Simulation summary

HSE06, of the electrons alone, at long wavelengths run on Zr3TiNb4O12N4 in P1 finished: optical refractive index = 2.570, linear birefringence = 0.109
r²SCAN run on zirconium monogermanide (ZrGe) in Cmcm, spin-orbit: if heavy finished: r2SCAN resistivity of a square wire of width 8 nm at 300 K, including any spin-orbit correction = 44.6 μΩ·cm
linear response in r2SCAN run on Ti2NbWC4 in P63/mmc finished: dimensionless e-ph coupling constant = 0.57
r2SCAN0 run on CaWO4 in Cmcm (remark: without LO-TO splitting) finished: highest optical phonon frequency at Γ = 1003 cm⁻¹; vs measured: CaWO4 (I41/a): highest zone-centre phonon = 910 cm⁻¹ (spontaneous Raman)
r²SCAN run on Y2Pd2O7 (211) surface in Fd-3m (remark: may be polar) finished: surface energy = 2.1 J m-2
HSEsol run on ordered Zr0.25Ti0.75O2 in P2/c finished: V/N = 10 Å³/atom
r²SCAN run on MgHgCd2S4 in I-42m finished: energy separation to the next conduction band at the CBM = 2.38 eV, smallest separation ΔE_min to the next band for near-edge hole states = 0.00 eV, mh* along the lightest direction = 1.03 mₑ, effective hole mass mh* along the direction of largest mass = 1.05 mₑ, energy separation between the VBM and the opposite-spin valence band edge = 0.00 eV, vertical energy spacing from the valence band edge to the next band below = 0.03 eV
r²SCAN run on Zr2WC3 in P-3m1 finished: V/N = 12 Å³/atom
HSE run on zinc-blende titanium carbide in F-43m finished: ΔHf = -0.3 eV per atom; vs measured: TiC (Fm-3m): formation enthalpy = -44.1 kcal/mol (298 K)
r2SCAN+rVV10 run on NaAlBiSb3 (001) surface in Pnma finished: IP = 4.2 eV
Boltzmann equation in r2SCAN run on Cs3KSnO4 in P21/c, temperature: 300 finished: isotropic average of the lattice thermal conductivity at 300 K at the r2SCAN level = 0.61 W/(m K), κ_lat along the lowest-conductivity axis (T = 300 K, BTE, r²SCAN) = 0.56 W/(m K), κL,max/κL,min at 300 K (r2SCAN, BTE) = 1.14, average relative linewidth ⟨Γ/ω⟩ at 300 K from the r2SCAN phonon Boltzmann equation = 6.10 %, Wigner coherence term as a fraction of the total lattice thermal conductivity at 300 K (r2SCAN, Boltzmann transport) = 41.00 %
r²SCAN run on ordered Ga0.2Al0.8N in Imm2, temperature: 300, grain: 20 finished: r2SCAN Boltzmann-transport lattice thermal conductivity κl along the best-conducting direction at 300 K = 146.95 W/(m K), κL (avg., isotopically pure, 300 K, r2SCAN-BTE) = 115.01 W/(m K), relative weight of four-phonon processes in the scattering of heat-conducting phonons at 300 K (r2SCAN Boltzmann transport) = 1.5 %, r2SCAN BTE mean free path Λ50 at 50% thermal conductivity accumulation at 300 K = 232.2 nm, a-axis lattice thermal conductivity at 300 K (r2SCAN, phonon BTE) = 146.95 W/(m K), r2SCAN lattice thermal conductivity κL in the b direction at 300 K from the phonon Boltzmann equation = 76.82 W/(m K)